DFT results

ordered Ta0.5Nb0.5BO4 (I-4m2) | DFT (r2SCAN) | enthalpy of formation -2.9 eV atom⁻¹
RhSn4 (I41/amd) | DFT (r2SCAN) | volume 24 Å³ per atom
ordered Na0.8Li2.2NbO4 (P2/c) | hybrid DFT (HSE06) | computed band gap E_g 5.6 eV
CePt2Sn2 (P4/nmm) | DFT (r2SCAN) | volume 22 Å³ per atom [experiment: volume = 21.79 Å³/atom (diffraction)]
LiHf2AsS3 (P-1) | hybrid DFT (HSE06) | computed smallest direct gap 1.19 eV
Mg(N3)2 (Ama2) | hybrid DFT (HSE06) | computed smallest direct gap 5.76 eV
sodium manganese(III) oxide (Cmcm) | r2SCAN+U+rVV10 | total magnetic moment per atom 0.0 μB/atom
K2Lu5Au3O10 (R3m) | r2SCAN+rVV10 | volume 15 Å³ per atom
ordered Cs0.5Rb0.5PdF3 (Fm-3m) | r2SCAN+rVV10 | volume 16 Å³ per atom
Na3MnO4 (Pmn21) | r2SCAN+U (remark: the crystal is unstable) | decomposition energy per O2 released 1.69 eV per molecule
CdFeF4 (P21/c) | r2SCAN+U | maximum local moment m_max 3.47 μB | saturation magnetisation μ_0M_s 0.00 T | FM stabilisation energy against the most favourable competing order -11 meV per magnetic atom
Ti2TaCo6Ge3 (P-3m1) | DFT (r2SCAN) | enthalpy of formation -0.4 eV atom⁻¹
RbCrSe2 (R3m) | DFT (r2SCAN) | maximum local moment m_max 3.01 μB | saturation magnetisation μ_0M_s 0.35 T | FM stabilisation energy against the most favourable competing order 0.0 meV per magnetic atom
FeCo2Si2 (I4/mmm) | DFT (PBE) | volume 13 Å³ per atom
TlIn(CN2)2 (I-42d) | r2SCAN+rVV10 | enthalpy of formation 0.1 eV atom⁻¹
Fe2VO4F2 (P21) | r2SCAN+U | total magnetic moment per atom 0.1 μB/atom
potassium lutetium sulfide (R-3m) | DFT (r2SCAN) | enthalpy of formation -2.1 eV atom⁻¹
LiCo3O6 (C2/m) | r2SCAN+U | total magnetic moment per atom 0.0 μB/atom
Ba2CoTaO6 (I4/mmm) | hybrid DFT (HSE06) | HSE06 band gap 2.60 eV
GdAuAl3 (P4/nmm) | r2SCAN, from the elastic constants | compressional wave speed in the polycrystal 4.55 km s⁻¹ | shear-wave speed in the polycrystal 2.38 km s⁻¹ | elastic Debye temperature 293 K
CoPd3Pt2 (P-62m) | DFT (r2SCAN) | maximum local moment m_max 2.39 μB | saturation magnetisation μ_0M_s 0.56 T | spin polarization ratio at the Fermi energy (absolute value) 70 % | FM stabilisation energy against the most favourable competing order 97 meV per magnetic atom
V2SbO6 (P42/mnm) | a study of an altermagnet's splitting in HSE06 (with r2SCAN+U's k-mesh correction) (remark: from a coarse k-mesh) | average altermagnetic spin splitting (HSE06) 0.020 eV
chlorosilane (Cmc21) | r2SCAN+D4 | total magnetic moment per atom 0.0 μB/atom
ordered K0.5Na0.5InTe2 (I422) | DFT (r2SCAN) | energy relative to the most stable decomposition products 10 meV atom⁻¹
La2TiS5 (Pba2) | DFT (r2SCAN) | density ρ 4.56 g cm⁻³ | energy relative to the most stable decomposition products 20 meV atom⁻¹ | atomization energy per atom 5.53 eV atom⁻¹
Li2BeS2 (Ibam) | hybrid DFT (HSE06) | computed smallest direct gap 5.03 eV
AgMnTe2 (Fd-3m) | r2SCAN+rVV10 | maximum local moment m_max 4.21 μB | saturation magnetisation μ_0M_s 0.48 T | spin polarization ratio at the Fermi energy (absolute value) 98 % | FM stabilisation energy against the most favourable competing order 37 meV per magnetic atom
lithium gadolinium double tungstate (P2/c) | hybrid DFT (HSE06) | maximum local moment m_max 6.87 μB | saturation magnetisation μ_0M_s 0.00 T | FM stabilisation energy against the most favourable competing order -1 meV per magnetic atom
GdSn2 (Cmcm) | DFT (r2SCAN) | maximum local moment m_max 7.18 μB | saturation magnetisation μ_0M_s 0.00 T | spin polarization ratio at the Fermi energy (absolute value) 0.0 % | FM stabilisation energy against the most favourable competing order -15 meV per magnetic atom
TaNiAl (F-43m) | DFT (PBE) | density ρ 9.20 g cm⁻³ | energy relative to the most stable decomposition products 105 meV atom⁻¹ | atomization energy per atom 5.79 eV atom⁻¹
Gd3Pd2Au7 (P4/mmm) | DFT (r2SCAN) | computed band gap E_g 0.0 eV
Ag2PdF4 (P4/mmm) | r2SCAN+rVV10 | enthalpy of formation -1.2 eV atom⁻¹